Computed values

HSE06+D3(BJ) gives β-MoTe2 a ΔH_f of -0.3 eV atom⁻¹. Experiment gives it a formation enthalpy of -84 kJ/mol (powder, 298.15 K, quoted from O'Hare and Hope).